Calculations on Sc6As2PSe3 in C2/m with GGA-PBEsol yield a cell volume per atom of 19.4 A^3/atom.

With mBEEF, we obtain for Cr3Si-type Ti3Pt (at 3 GPa) a cell volume per atom of 15.3 A^3/atom. Experiment gives Ti3Pt (Pm-3n) at ambient pressure a volume of 15.91 Å³/atom (diffraction).